When the (001) surface plane of TiCuSb (I4/mmm, tetragonal) (20.1 Å film) is calculated with LDA (remark: doubtful: it includes the strain energy of another functional's geometry), the E_surf is 1.0 J/m2.
When RuRhCoAl (P3m1) is calculated with HISS, the net magnetization is 0.8 Bohr magnetons per atom.
When bulk Cs2TeBr6 (Fm-3m) is measured, the optical gap is 2.2 eV (optical). When the (111) surface plane of vacancy-ordered double perovskite cesium tellurium bromide (Fm-3m, cubic) (6.3 Å film) is calculated with HSE06, the calculated E_g is 3.0 eV.
We ran r2SCAN+SOC on the point defect Ta_Nb^{0} in Ta3Nb2N5 (P-6m2, hexagonal) (40-atom cell, from the pure elements) and found that its energy of formation is 0.0 eV.